Relaxed structures from a DFT study of interstitial W in Nb2O5 (C2/c)

They can include metastable forms and reference structures, such as a clean host or a free molecule. Learned potentials proposed many of the starting structures, and made any amorphous part.

A periodic cell (Nb48O120W, charge +4), relaxed in r2SCAN:
169
Lattice="-12.7944 0 -0.0595 -3.5454 7.3394 -10.813 -3.5454 -7.3394 -10.813" pbc="T T T"
O -17.402 -0.368 -20.979
O -7.46 0.444 -20.269
O -10.312 -0.332 -19.602
O -12.899 0.492 -19.221
O -15.589 -0.256 -18.904
O -11.797 -2.027 -18.26
O -18.126 0.309 -18.242
O -14.596 1.861 -17.849
Nb -9.889 -1.212 -17.674
O -8.142 -0.459 -17.596
Nb -6.383 -1.297 -17.523
Nb -16.522 1.175 -17.488
Nb -12.614 1.282 -17.44
O -10.953 0.372 -16.963
O -17.352 -2.112 -16.931
O -17.338 2.788 -16.922
O -13.511 -0.275 -16.464
O -7.105 -2.759 -16.386
O -7.057 2.15 -16.433
O -9.91 -2.113 -16.061
O -16.279 0.255 -15.977
O -9.936 2.723 -16.006
O -12.467 -2.797 -15.574
O -12.481 2.087 -15.565
O -6.029 -0.377 -15.514
Nb -10.633 -3.592 -14.966
O -8.895 -4.447 -14.876
O -15.266 -2.02 -14.896
Nb -17.07 -1.328 -14.857
Nb -13.509 -1.261 -14.915
O -8.842 0.437 -14.881
Nb -10.594 1.17 -14.855
Nb -7.046 1.182 -14.891
O -15.261 2.894 -14.937
Nb -17.034 3.662 -14.878
Nb -13.504 3.679 -14.874
Nb -7.115 -3.756 -14.825
O -11.673 -0.346 -14.272
O -5.285 -2.854 -14.177
O -5.271 2.088 -14.199
O -11.679 4.526 -14.221
O -14.193 0.284 -13.759
O -14.172 -4.635 -13.739
O -7.781 -2.162 -13.724
O -7.812 2.722 -13.75
O -14.223 5.175 -13.72
O -10.654 -2.709 -13.38
O -17.072 -5.214 -13.33
O -17.05 -0.303 -13.347
O -10.62 2.135 -13.307
O -17.031 4.603 -13.326
O -13.164 -2.081 -12.877
O -13.164 2.814 -12.855
O -6.793 -4.537 -12.811
O -6.756 0.384 -12.838
O -6.779 5.235 -12.816
Nb -11.392 -5.93 -12.475
Nb -7.795 -6.106 -12.159
O -9.619 -5.369 -12.165
Nb -14.201 -3.608 -12.217
O -15.985 -2.912 -12.236
Nb -11.356 -1.136 -12.225
Nb -7.778 -1.145 -12.206
O -9.566 -0.429 -12.234
Nb -14.185 1.257 -12.219
Nb -4.946 1.287 -12.186
O -15.968 2.014 -12.225
Nb -11.351 3.667 -12.205
Nb -7.816 3.678 -12.204
O -9.591 4.432 -12.183
Nb -14.239 6.188 -12.191
Nb -4.979 -3.634 -12.131
Nb -5.009 6.143 -12.129
O -12.355 -4.519 -11.557
O -5.985 -2.084 -11.502
O -12.385 0.387 -11.546
O -6.002 2.814 -11.504
O -12.358 5.296 -11.528
O -8.507 -2.707 -11.07
O -14.917 -0.273 -11.06
O -14.9 -5.179 -11.049
O -8.515 2.156 -11.028
O -14.874 4.614 -11
O -8.53 7.076 -10.976
O -11.288 -2.097 -10.679
O -11.3 -6.902 -10.555
O -4.945 -4.608 -10.583
O -4.943 0.312 -10.625
O -11.386 2.762 -10.625
O -4.988 5.167 -10.591
O -13.883 -2.796 -10.196
O -7.466 -5.217 -10.126
O -7.481 -0.364 -10.138
O -13.896 2.067 -10.147
O -7.523 4.532 -10.137
Nb -12.184 5.836 -9.587
Nb -14.948 -6.165 -9.526
O -10.139 -4.421 -9.507
Nb -12.058 -3.553 -9.537
Nb -8.327 -3.563 -9.493
O -3.883 -1.991 -9.456
Nb -14.898 -1.245 -9.519
Nb -5.626 -1.182 -9.478
O -10.301 0.457 -9.495
Nb -12.085 1.174 -9.475
Nb -8.518 1.17 -9.488
O -3.941 2.841 -9.475
Nb -14.967 3.557 -9.509
Nb -5.709 3.581 -9.495
O -10.33 5.394 -9.485
Nb -8.497 6.037 -9.47
Nb -5.695 -6.116 -9.446
W -11.111 -6.014 -8.982
O -13.003 -5.339 -8.873
O -6.637 -2.786 -8.784
O -13.093 -0.381 -8.839
O -6.72 2.079 -8.816
O -13.114 4.446 -8.79
O -2.719 -4.642 -8.279
O -9.22 -2.149 -8.326
O -2.832 0.277 -8.293
O -9.232 2.739 -8.34
O -2.829 5.126 -8.28
O -5.684 -5.163 -7.897
O -12.056 -2.754 -7.91
O -5.668 -0.257 -7.915
O -12.088 2.128 -7.919
O -5.707 4.598 -7.941
O -14.581 -2.092 -7.459
O -14.614 2.793 -7.45
O -8.192 -4.502 -7.384
O -8.201 0.369 -7.433
Nb -2.821 -3.606 -6.752
O -4.587 -2.896 -6.757
Nb -12.796 -1.176 -6.772
Nb -9.222 -1.167 -6.778
O -11.006 -0.457 -6.782
Nb -9.249 3.712 -6.803
O -11.039 4.419 -6.796
Nb -6.383 -3.606 -6.716
Nb -2.843 1.24 -6.743
Nb -6.411 1.269 -6.739
O -4.621 1.984 -6.748
Nb -12.801 3.638 -6.727
O -7.414 -2.077 -6.099
O -13.829 0.352 -6.132
O -7.429 2.838 -6.136
O -9.94 -2.727 -5.621
O -3.557 -0.298 -5.581
O -9.963 2.166 -5.644
O -12.794 -2.159 -5.23
O -6.414 0.294 -5.199
O -12.776 2.701 -5.18
O -2.512 -2.831 -4.718
O -8.927 -0.353 -4.721
O -2.526 2.063 -4.682
O -5.344 -2.001 -4.06
Nb -3.553 -1.292 -4.055
O -11.763 0.408 -4.106
Nb -13.559 1.155 -4.055
Nb -10.025 1.162 -4.124
Nb -7.121 -1.255 -4.044
O -8.111 2.097 -3.46
O -1.762 -0.399 -3.365
O -4.264 0.266 -2.882
O -7.11 -0.31 -2.471
O -9.631 0.361 -2.043
O -12.46 -0.452 -1.382
O -2.47 0.36 -0.672

A periodic cell (Nb20O50W, charge +2), relaxed in r2SCAN with forces of up to 0.22 eV/Å left:
71
Lattice="6.3972 -7.3394 0.0298 -7.8231 -2.4465 5.3619 -4.9713 -7.3394 -5.4214" pbc="T T T"
Nb -3.518 -11.009 -4.081
O -5.357 -6.954 -4.076
Nb -0.775 -13.572 -3.98
Nb -3.62 -6.182 -3.983
O -1.774 -15.095 -3.372
O -1.704 -10.156 -3.398
O 2.031 -11.858 -2.909
O -4.24 -9.492 -2.925
O -0.709 -12.532 -2.485
O -7.099 -10.088 -2.528
O -0.713 -7.596 -2.521
O -3.19 -11.84 -2.067
O -3.257 -6.951 -2.017
O 3.144 -9.399 -1.946
Nb -4.103 -13.445 -1.523
O -5.942 -12.678 -1.364
Nb -7.802 -8.567 -1.376
Nb -4.251 -8.512 -1.382
O -6.048 -7.793 -1.388
Nb -1.424 -6.044 -1.373
Nb -1.423 -10.946 -1.346
O 0.369 -10.216 -1.31
Nb 2.143 -6.043 -1.286
O 0.358 -5.332 -1.308
Nb 2.15 -10.895 -1.234
O -2.444 -14.306 -0.717
O -8.822 -11.885 -0.746
O -2.449 -9.406 -0.72
O 3.946 -6.982 -0.664
O -2.45 -4.52 -0.708
O -4.936 -15.013 -0.362
O -4.97 -10.07 -0.233
O 1.435 -7.657 -0.19
O -4.996 -5.192 -0.243
O 1.44 -2.738 -0.213
O -7.776 -14.459 0.237
O -1.567 -11.941 0.188
O -7.756 -9.519 0.178
O -1.433 -7.037 0.177
O -1.413 -2.181 0.218
W -6.053 -13.628 0.517
O -10.313 -10.185 0.632
O -3.962 -7.712 0.677
O 2.485 -5.264 0.71
O -3.946 -2.851 0.688
O -4.167 -12.684 0.758
O -6.713 -11.893 1.317
Nb -8.599 -10.998 1.299
O -0.381 -9.377 1.329
Nb 1.4 -8.646 1.336
Nb -2.11 -8.538 1.316
O -6.791 -6.88 1.331
Nb -8.553 -6.161 1.332
Nb -4.994 -6.155 1.303
Nb -4.905 -10.834 1.404
O -0.318 -4.458 1.384
Nb -2.087 -3.737 1.355
O -3.16 -10.138 1.992
O -9.611 -7.684 1.971
O -3.163 -5.271 1.958
O 0.677 -7.047 2.374
O -5.789 -9.492 2.494
O -5.668 -4.622 2.479
O -2.104 -7.629 2.891
O -8.57 -5.153 2.851
O -4.671 -7.013 3.366
O -4.66 -2.077 3.374
Nb -2.869 -6.027 3.932
Nb -5.683 -3.613 4.01
Nb -2.836 -10.969 4.084
O -1.065 -10.236 4.052

A periodic cell (Nb20O50W, charge +6), relaxed in r2SCAN with forces of up to 0.37 eV/Å left:
71
Lattice="6.3972 -7.3394 0.0298 -7.8231 -2.4465 5.3619 -4.9713 -7.3394 -5.4214" pbc="T T T"
Nb -0.806 -13.221 -4.083
Nb -3.56 -11.086 -4.048
O -5.406 -6.97 -4.044
Nb -3.48 -6.048 -4.041
W -6.006 -8.704 -3.532
O -1.445 -15.101 -3.443
O -1.833 -10.144 -3.358
O -4.379 -9.341 -2.987
O 2.023 -11.993 -2.868
O -7.045 -10.045 -2.712
O -0.722 -7.656 -2.468
O -0.789 -12.515 -2.426
O -3.299 -11.787 -2.006
O 3.142 -9.426 -2.013
O -3.29 -6.991 -1.997
O -6.044 -7.953 -1.576
Nb -4.28 -13.376 -1.375
O -6.062 -12.684 -1.42
Nb 2.06 -10.942 -1.364
O 0.299 -10.219 -1.352
Nb -1.346 -6.134 -1.425
Nb 2.136 -6.112 -1.404
Nb -1.476 -10.958 -1.294
O 0.36 -5.337 -1.336
Nb -7.988 -8.523 -1.225
Nb -4.162 -8.367 -0.999
O -2.435 -4.516 -0.763
O -8.869 -11.865 -0.699
O -2.475 -9.362 -0.668
O 3.953 -6.956 -0.675
O -2.464 -14.283 -0.642
O -5.018 -10.1 -0.294
O -4.978 -14.955 -0.223
O 1.457 -7.625 -0.185
O -4.955 -5.135 -0.133
O 1.419 -2.709 -0.13
O -7.708 -14.35 0.246
O -1.464 -6.965 0.246
O -1.318 -2.053 0.25
O -1.453 -11.888 0.273
O -7.824 -9.499 0.26
O -3.975 -12.594 0.674
O -10.375 -10.127 0.661
O 2.402 -5.281 0.71
O -3.873 -2.805 0.651
O -4.012 -7.669 0.77
Nb -2.29 -4.03 1.127
Nb -5.087 -11.068 1.245
O -6.827 -11.836 1.281
Nb -8.601 -11.105 1.331
Nb 1.467 -8.596 1.346
O -6.835 -6.914 1.268
O -0.296 -9.318 1.381
Nb -2.014 -8.485 1.381
Nb -8.587 -6.065 1.356
Nb -5.153 -6.069 1.428
O -0.418 -4.372 1.362
O -3.145 -10.106 1.942
O -9.6 -7.706 1.986
O -3.198 -5.332 2.077
O -5.689 -9.527 2.422
O 0.907 -7.046 2.519
O -5.739 -4.574 2.541
O -2.104 -7.625 2.96
O -8.552 -5.203 2.955
O -4.669 -6.979 3.412
O -4.599 -2.085 3.4
Nb -2.942 -10.806 3.733
O -1.138 -10.245 4.085
Nb -2.87 -6.041 4.072
Nb -5.744 -3.591 4.11

A periodic cell (Nb48O120W, charge +6), relaxed in r2SCAN with forces of up to 0.10 eV/Å left:
169
Lattice="-12.7944 0 -0.0595 -3.5454 7.3394 -10.813 -3.5454 -7.3394 -10.813" pbc="T T T"
O -17.457 -0.34 -20.955
O -7.488 0.417 -20.27
O -9.903 -0.38 -19.708
O -12.555 0.281 -19.127
O -15.645 -0.262 -18.763
O -11.642 -2.099 -18.264
O -18.164 0.362 -18.245
O -8.123 -0.605 -17.795
Nb -16.328 1.287 -17.576
Nb -12.746 1.322 -17.595
O -14.536 1.982 -17.626
Nb -10.064 -1.204 -17.468
Nb -6.227 -1.066 -17.214
O -17.347 -2.07 -16.96
O -17.364 2.804 -16.965
O -10.915 0.382 -16.9
O -7.102 -2.748 -16.47
O -13.435 -0.293 -16.495
O -7.087 2.158 -16.407
O -16.347 0.255 -16.056
O -9.861 -2.165 -15.982
O -9.946 2.77 -16.019
O -12.393 -2.801 -15.58
O -12.454 2.075 -15.58
O -6.097 -0.346 -15.464
O -8.86 -4.46 -14.877
Nb -7.107 -3.709 -14.9
O -15.181 -2.044 -14.905
Nb -16.899 -1.317 -14.9
Nb -13.383 -1.235 -14.941
O -8.864 0.469 -14.9
Nb -10.632 1.25 -14.856
O -15.283 2.9 -14.924
Nb -17.055 3.647 -14.897
Nb -13.499 3.63 -14.911
Nb -10.661 -3.764 -14.849
Nb -7.147 1.338 -14.784
O -5.249 -2.8 -14.237
O -11.659 -0.341 -14.24
O -5.272 2.082 -14.193
O -11.707 4.514 -14.221
O -14.193 -4.604 -13.754
O -14.213 0.28 -13.818
O -7.773 -2.154 -13.749
O -7.844 2.799 -13.695
O -14.214 5.16 -13.729
O -17.052 -5.156 -13.416
O -10.642 -2.733 -13.343
O -16.982 -0.334 -13.345
O -10.616 2.182 -13.301
O -17.058 4.615 -13.347
O -13.146 -2.069 -12.876
O -13.168 2.791 -12.861
O -6.771 -4.527 -12.847
O -6.768 0.386 -12.829
O -6.781 5.287 -12.827
O -15.972 -2.874 -12.265
Nb -14.197 1.217 -12.262
Nb -11.383 -6.073 -12.175
Nb -7.819 -6.062 -12.244
O -9.602 -5.352 -12.213
Nb -14.161 -3.591 -12.235
Nb -4.952 -3.547 -12.246
Nb -11.334 -1.171 -12.214
Nb -7.788 -1.175 -12.212
O -9.565 -0.427 -12.201
Nb -4.915 1.179 -12.221
O -15.968 1.988 -12.222
Nb -11.425 3.7 -12.166
O -9.618 4.482 -12.163
Nb -14.196 6.142 -12.2
Nb -7.866 3.811 -12.131
O -12.387 0.364 -11.554
O -12.406 -4.523 -11.543
O -5.984 -2.07 -11.534
O -5.932 2.852 -11.542
O -12.415 5.269 -11.516
O -14.919 -5.164 -11.069
O -14.911 -0.296 -11.086
O -8.529 -2.699 -11.037
O -8.453 2.208 -10.974
O -14.909 4.61 -11.012
O -8.458 7.078 -11.006
O -11.345 -2.141 -10.652
O -11.373 -7.036 -10.614
O -4.851 -4.546 -10.646
O -4.992 0.336 -10.604
O -11.387 2.73 -10.631
O -4.829 5.295 -10.568
O -13.892 -2.809 -10.175
O -13.897 2.048 -10.195
O -7.534 -5.207 -10.146
O -7.493 -0.364 -10.137
O -7.407 4.546 -10.149
Nb -5.758 3.323 -9.659
Nb -5.806 -5.806 -9.561
Nb -14.788 -6.04 -9.506
O -10.306 -4.435 -9.487
Nb -12.066 -3.632 -9.518
O -3.915 -1.979 -9.486
Nb -14.932 -1.262 -9.533
O -10.314 0.401 -9.526
Nb -12.086 1.121 -9.527
Nb -8.554 1.128 -9.492
Nb -14.832 3.544 -9.53
O -10.273 5.386 -9.499
Nb -12.09 6.129 -9.5
Nb -8.522 6.088 -9.483
Nb -8.59 -3.573 -9.447
Nb -5.695 -1.245 -9.448
O -3.914 2.953 -9.435
W -4.533 6.043 -8.954
O -13.112 -0.372 -8.86
O -13.109 -5.245 -8.837
O -6.711 -2.799 -8.818
O -6.69 1.999 -8.774
O -13.153 4.559 -8.839
O -2.933 5.364 -8.4
O -2.899 -4.634 -8.296
O -9.268 -2.106 -8.327
O -2.828 0.307 -8.329
O -9.192 2.715 -8.328
O -5.578 4.677 -8.12
O -12.078 -2.718 -7.952
O -12.093 2.156 -7.988
O -5.687 -5.127 -7.899
O -5.687 -0.314 -7.883
O -14.61 -2.091 -7.484
O -14.629 2.871 -7.494
O -8.202 -4.486 -7.425
O -8.221 0.377 -7.431
Nb -12.733 3.695 -6.906
Nb -2.836 -3.623 -6.763
Nb -12.829 -1.181 -6.79
O -11.039 -0.434 -6.789
Nb -2.842 1.275 -6.785
O -4.629 1.987 -6.763
Nb -9.205 3.638 -6.765
O -10.976 4.445 -6.846
Nb -6.411 -3.558 -6.729
O -4.606 -2.884 -6.741
Nb -9.264 -1.136 -6.744
Nb -6.388 1.21 -6.698
O -13.829 0.392 -6.176
O -7.444 -2.048 -6.109
O -7.39 2.805 -6.107
O -9.957 -2.718 -5.625
O -3.562 -0.279 -5.638
O -9.935 2.168 -5.627
O -12.818 -2.154 -5.252
O -12.75 2.789 -5.296
O -6.386 0.282 -5.146
O -2.532 -2.808 -4.706
O -8.93 -0.359 -4.726
O -2.515 2.104 -4.742
Nb -13.475 1.311 -4.199
O -5.371 -2.022 -4.092
Nb -3.621 -1.29 -4.127
O -11.74 0.459 -4.113
Nb -9.969 1.177 -4.064
Nb -7.161 -1.269 -4.024
O -1.72 -0.337 -3.454
O -8.139 2.063 -3.404
O -4.255 0.268 -2.942
O -7.13 -0.308 -2.48
O -9.65 0.359 -2.04
Nb -1.455 -0.996 -1.654
O -12.472 -0.464 -1.371
O -2.422 0.406 -0.738

A periodic cell (Nb20O50W, charge +3, atomic moments summing to 0.9 μB), relaxed in r2SCAN with forces of up to 0.26 eV/Å left:
71
Lattice="6.3972 -7.3394 0.0298 -7.8231 -2.4465 5.3619 -4.9713 -7.3394 -5.4214" pbc="T T T"
Nb -3.417 -10.945 -4.083
O -5.344 -6.899 -4.076
Nb -3.575 -6.135 -4.107
Nb -0.736 -13.561 -4.044
O -1.782 -15.058 -3.393
O -1.724 -10.14 -3.406
O 2.127 -11.955 -2.91
O -4.313 -9.534 -2.921
O -0.721 -12.535 -2.504
O -7.123 -10.073 -2.481
O -0.716 -7.65 -2.43
O -3.242 -11.839 -2.003
O 3.174 -9.423 -1.992
O -3.236 -6.996 -2.006
O -6.157 -12.691 -1.408
Nb -1.362 -11.037 -1.369
Nb 2.15 -10.981 -1.377
Nb -7.86 -8.495 -1.352
Nb -4.314 -8.524 -1.394
O -6.066 -7.778 -1.402
Nb -1.484 -6.052 -1.411
O 0.314 -5.355 -1.374
Nb -4.212 -13.322 -1.26
O 0.374 -10.232 -1.338
Nb 2.077 -6.114 -1.322
O -2.44 -14.294 -0.687
O -8.888 -11.833 -0.678
O -2.408 -9.397 -0.726
O 3.942 -6.97 -0.663
O -2.431 -4.51 -0.717
O -5.002 -14.956 -0.253
O -4.945 -10.058 -0.19
O 1.412 -7.637 -0.192
O -4.951 -5.179 -0.237
O 1.421 -2.714 -0.227
O -7.824 -14.402 0.225
O -1.426 -11.932 0.214
O -7.822 -9.46 0.207
O -1.346 -2.108 0.23
O -1.327 -6.909 0.337
O -10.354 -10.136 0.637
O -3.945 -12.59 0.717
O -3.911 -7.702 0.654
O 2.438 -5.241 0.693
O -3.951 -2.823 0.67
Nb -2.232 -8.808 1.187
O -6.8 -11.802 1.282
Nb -5.05 -11.076 1.335
Nb -8.548 -10.963 1.333
O -0.393 -9.343 1.316
Nb 1.402 -8.641 1.342
O -6.733 -6.874 1.315
Nb -4.97 -6.158 1.293
O -0.308 -4.505 1.316
Nb -2.187 -3.528 1.325
Nb -8.525 -6.147 1.351
O -3.179 -10.183 2.022
O -9.568 -7.706 1.983
O -3.011 -5.33 1.967
W -1.034 -6.076 2.151
O 0.67 -7.055 2.438
O -5.697 -9.527 2.494
O -5.558 -4.601 2.477
O -2.038 -7.629 2.789
O -8.51 -5.167 2.877
O -4.662 -7 3.366
O -4.678 -2.042 3.368
Nb -2.86 -10.955 4.048
O -1.084 -10.208 3.993
Nb -5.712 -3.58 3.997
Nb -3.085 -6.094 4.157

A periodic cell (Nb48O120W, charge +5, atomic moments summing to 0.9 μB), relaxed in r2SCAN:
169
Lattice="-12.7944 0 -0.0595 -3.5454 7.3394 -10.813 -3.5454 -7.3394 -10.813" pbc="T T T"
O -17.384 -0.363 -20.986
O -7.443 0.47 -20.277
W -14.567 1.215 -19.803
O -10.309 -0.33 -19.609
O -12.898 0.459 -19.205
O -15.555 -0.267 -18.924
O -11.789 -2.029 -18.265
O -18.088 0.325 -18.272
O -14.567 1.856 -17.846
Nb -9.892 -1.206 -17.681
O -8.14 -0.451 -17.611
Nb -6.377 -1.275 -17.535
Nb -16.493 1.202 -17.496
Nb -12.628 1.331 -17.351
O -17.351 -2.101 -16.938
O -10.96 0.371 -16.948
O -17.33 2.801 -16.929
O -13.523 -0.288 -16.472
O -7.101 -2.742 -16.397
O -7.056 2.153 -16.449
O -9.911 -2.105 -16.067
O -16.276 0.264 -15.995
O -9.953 2.714 -16.026
O -12.47 -2.793 -15.578
O -6.022 -0.364 -15.532
O -12.498 2.091 -15.543
Nb -10.638 -3.582 -14.973
O -8.901 -4.438 -14.886
O -15.273 -2.019 -14.893
Nb -17.073 -1.322 -14.866
Nb -13.518 -1.262 -14.919
O -8.824 0.427 -14.877
Nb -10.559 1.155 -14.868
Nb -7.024 1.199 -14.9
O -15.268 2.902 -14.936
Nb -17.039 3.678 -14.884
Nb -7.124 -3.736 -14.835
Nb -13.531 3.726 -14.848
O -11.671 -0.349 -14.266
O -5.294 -2.843 -14.181
O -5.275 2.097 -14.204
O -11.68 4.526 -14.224
O -14.193 -4.63 -13.76
O -14.192 0.288 -13.767
O -7.819 2.728 -13.765
O -7.796 -2.158 -13.724
O -14.235 5.203 -13.723
O -10.662 -2.708 -13.378
O -17.054 -0.294 -13.359
O -17.077 -5.207 -13.32
O -10.614 2.129 -13.319
O -17.027 4.616 -13.331
O -13.172 -2.081 -12.871
O -13.17 2.822 -12.858
O -6.803 -4.535 -12.816
O -6.761 0.383 -12.84
O -6.78 5.238 -12.823
Nb -11.401 -5.908 -12.491
Nb -11.36 -1.106 -12.262
Nb -7.803 -6.099 -12.165
O -9.625 -5.365 -12.168
Nb -14.214 -3.614 -12.245
O -15.996 -2.91 -12.231
Nb -7.777 -1.144 -12.205
O -9.579 -0.427 -12.234
Nb -14.195 1.268 -12.231
Nb -4.951 1.283 -12.183
O -15.973 2.018 -12.227
Nb -11.343 3.652 -12.224
Nb -7.815 3.675 -12.215
O -9.59 4.435 -12.191
Nb -14.252 6.218 -12.178
Nb -4.989 -3.628 -12.137
Nb -5.021 6.146 -12.133
O -12.362 -4.504 -11.567
O -12.39 0.384 -11.558
O -6.004 -2.078 -11.508
O -6.004 2.814 -11.513
O -12.354 5.294 -11.547
O -8.522 -2.71 -11.055
O -14.926 -0.265 -11.062
O -14.878 -5.166 -11.04
O -8.522 2.158 -11.039
O -14.873 4.63 -11.003
O -8.533 7.074 -10.976
O -11.289 -2.084 -10.673
O -11.284 -6.92 -10.588
O -4.968 -4.597 -10.583
O -4.952 0.309 -10.623
O -11.395 2.768 -10.63
O -4.993 5.175 -10.596
O -13.9 -2.779 -10.176
O -13.901 2.071 -10.156
O -7.498 -5.227 -10.12
O -7.495 -0.361 -10.14
O -7.518 4.524 -10.145
Nb -12.136 -3.438 -9.569
Nb -12.178 5.796 -9.623
Nb -14.934 -6.159 -9.519
Nb -5.698 -6.111 -9.459
O -10.245 -4.439 -9.517
Nb -8.371 -3.585 -9.488
O -3.901 -1.99 -9.455
Nb -14.953 -1.183 -9.493
Nb -5.658 -1.183 -9.483
O -10.314 0.463 -9.504
Nb -12.095 1.192 -9.474
Nb -8.535 1.18 -9.494
O -3.942 2.846 -9.485
Nb -14.972 3.564 -9.516
Nb -5.713 3.579 -9.495
O -10.326 5.388 -9.487
Nb -8.481 6.026 -9.477
O -12.877 -5.309 -8.907
O -6.682 -2.79 -8.798
O -13.105 -0.364 -8.839
O -6.725 2.079 -8.821
O -13.113 4.434 -8.794
O -15.462 -4.629 -8.342
O -9.261 -2.164 -8.33
O -2.855 0.305 -8.292
O -9.237 2.747 -8.347
O -2.821 5.142 -8.287
O -5.697 -5.155 -7.913
O -12.074 -2.711 -7.927
O -5.68 -0.263 -7.919
O -12.091 2.129 -7.911
O -5.703 4.6 -7.945
O -14.589 -2.069 -7.455
O -14.625 2.805 -7.451
O -8.216 -4.51 -7.398
O -8.213 0.364 -7.442
Nb -2.813 -3.591 -6.753
O -4.593 -2.902 -6.769
Nb -9.232 -1.173 -6.787
Nb -12.811 -1.132 -6.76
O -11.011 -0.449 -6.774
O -4.639 2.001 -6.75
Nb -9.251 3.718 -6.806
O -11.041 4.425 -6.79
Nb -6.387 -3.6 -6.732
Nb -6.43 1.269 -6.749
Nb -2.866 1.277 -6.727
Nb -12.802 3.648 -6.724
O -7.424 -2.08 -6.112
O -13.842 0.38 -6.132
O -7.437 2.839 -6.138
O -9.968 2.165 -5.656
O -9.947 -2.732 -5.626
O -3.563 -0.286 -5.587
O -12.8 -2.144 -5.238
O -6.424 0.292 -5.212
O -12.788 2.715 -5.174
O -2.515 -2.826 -4.728
O -8.934 -0.359 -4.727
O -2.538 2.073 -4.687
O -5.347 -1.997 -4.072
Nb -7.123 -1.253 -4.05
Nb -3.56 -1.279 -4.061
O -11.774 0.416 -4.114
Nb -10.029 1.157 -4.142
Nb -13.566 1.17 -4.049
O -8.124 2.104 -3.475
O -1.767 -0.389 -3.372
O -4.271 0.265 -2.885
O -7.119 -0.294 -2.49
O -9.639 0.376 -2.047
O -12.466 -0.434 -1.38
O -2.476 0.368 -0.672

A periodic cell (Nb20O50W, charge +5, atomic moments summing to 1 μB), relaxed in r2SCAN with forces of up to 0.47 eV/Å left:
71
Lattice="6.3972 -7.3394 0.0298 -7.8231 -2.4465 5.3619 -4.9713 -7.3394 -5.4214" pbc="T T T"
Nb -3.634 -11.071 -4.202
Nb -0.659 -13.365 -4.144
O -5.35 -6.919 -4.136
Nb -3.592 -6.177 -4.093
O -1.689 -14.994 -3.432
O -1.759 -10.164 -3.447
O 2.077 -11.96 -2.956
O -4.279 -9.53 -3.033
O -7.164 -10.047 -2.582
O -0.716 -12.475 -2.533
O -0.711 -7.64 -2.513
O -3.231 -11.87 -2.078
O 3.154 -9.391 -2.076
O -3.245 -6.993 -2.074
W -1.577 -10.92 -1.643
Nb 2.279 -10.962 -1.471
Nb -4.307 -8.533 -1.511
O -6.03 -12.619 -1.378
Nb -7.814 -8.52 -1.376
O -6.041 -7.769 -1.432
Nb -1.422 -6.118 -1.388
Nb 2.114 -6.106 -1.376
O 0.334 -5.351 -1.387
Nb -4.277 -13.414 -1.347
O 0.314 -10.395 -1.266
O -2.385 -9.497 -0.829
O -2.453 -14.312 -0.739
O -8.853 -11.832 -0.74
O 3.943 -6.949 -0.724
O -2.526 -4.539 -0.746
O -4.935 -10.071 -0.326
O 1.4 -7.637 -0.28
O 1.389 -2.752 -0.305
O -4.973 -14.954 -0.234
O -5.03 -5.16 -0.105
O -7.802 -14.331 0.126
O -1.451 -11.945 0.094
O -1.591 -2.17 0.136
O -7.8 -9.483 0.181
O -1.432 -7.089 0.165
O -3.928 -12.583 0.633
O -10.358 -10.168 0.607
O -3.93 -7.789 0.582
Nb 0.178 -11.113 0.716
O 2.435 -5.26 0.663
O -4.223 -2.83 0.682
Nb -4.936 -10.99 1.24
O -6.717 -11.777 1.341
Nb -8.455 -11.025 1.286
O -0.301 -9.327 1.345
O -6.75 -6.836 1.281
Nb -8.618 -6.222 1.303
O -0.446 -4.454 1.279
Nb -2.197 -3.708 1.319
Nb -2.154 -8.537 1.353
Nb 1.586 -8.324 1.396
Nb -4.915 -6.402 1.432
O -3.129 -10.129 1.931
O -9.595 -7.726 1.965
O -3.223 -5.266 1.986
O -5.647 -9.438 2.39
O -5.773 -4.535 2.399
O 0.613 -7.011 2.471
O -8.563 -5.137 2.772
O -2.168 -7.59 2.872
O -4.687 -6.93 3.353
O -4.678 -2.049 3.365
Nb -2.86 -10.948 4.012
O -1.061 -10.224 4.016
Nb -2.833 -5.964 4.007
Nb -5.674 -3.517 4.131

A periodic cell (Nb20O50W, charge +6), relaxed in HSE06 with forces of up to 0.30 eV/Å left:
71
Lattice="6.3972 -7.3394 0.0298 -7.8231 -2.4465 5.3619 -4.9713 -7.3394 -5.4214" pbc="T T T"
Nb -0.723 -13.391 -4.198
Nb -3.688 -11.088 -4.205
O -5.377 -6.827 -4.157
Nb -3.632 -6.167 -4.056
O -1.77 -15 -3.459
O -1.689 -10.147 -3.409
O -4.246 -9.574 -2.979
O 2.059 -11.972 -2.91
O -7.256 -10.047 -2.681
O -0.779 -12.51 -2.63
O -0.777 -7.604 -2.621
O 3.102 -9.445 -2.095
O -3.289 -7.028 -2.111
O -3.206 -11.895 -2.039
W -1.616 -10.928 -1.732
Nb 2.241 -10.98 -1.464
Nb -4.317 -8.564 -1.512
O -6.07 -7.892 -1.48
O -6.071 -12.739 -1.387
Nb -7.855 -8.497 -1.446
Nb -1.472 -6.137 -1.417
Nb 2.078 -6.132 -1.376
O 0.292 -5.463 -1.391
Nb -4.329 -13.478 -1.303
O 0.212 -10.498 -1.253
O -2.407 -9.531 -0.865
O -2.595 -4.576 -0.765
O -2.459 -14.32 -0.748
O -8.886 -11.859 -0.746
O 3.898 -7.002 -0.73
O -4.929 -10.072 -0.281
O -4.966 -14.951 -0.18
O 1.386 -7.617 -0.222
O 1.386 -2.749 -0.226
O -7.892 -14.38 0.033
O -5.063 -5.139 -0.04
O -1.44 -11.842 0.073
O -7.853 -9.464 0.08
O -1.506 -7.128 0.075
O -1.682 -2.214 0.058
O -3.938 -12.565 0.598
O -10.404 -10.138 0.588
O -3.977 -7.779 0.56
O 2.388 -5.231 0.646
O 2.07 -10.164 0.68
Nb 0.174 -11.174 0.805
Nb -4.936 -10.984 1.241
Nb -8.445 -10.943 1.206
O -6.738 -11.668 1.302
O -0.353 -9.344 1.31
Nb -2.196 -8.557 1.316
O -6.767 -6.724 1.27
Nb -8.666 -6.213 1.28
O -0.491 -4.392 1.254
Nb -2.247 -3.728 1.291
Nb 1.513 -8.336 1.392
Nb -4.928 -6.439 1.448
O -3.177 -10.107 1.934
O -9.62 -7.682 1.963
O -3.265 -5.268 1.983
O -5.661 -9.456 2.437
O -5.784 -4.532 2.448
O 0.616 -7.032 2.532
O -8.623 -5.126 2.695
O -2.227 -7.59 2.768
O -4.733 -6.962 3.323
O -4.738 -2.078 3.373
Nb -2.92 -10.98 3.992
O -1.105 -10.342 4.031
Nb -2.892 -5.983 3.985
Nb -5.708 -3.493 4.175
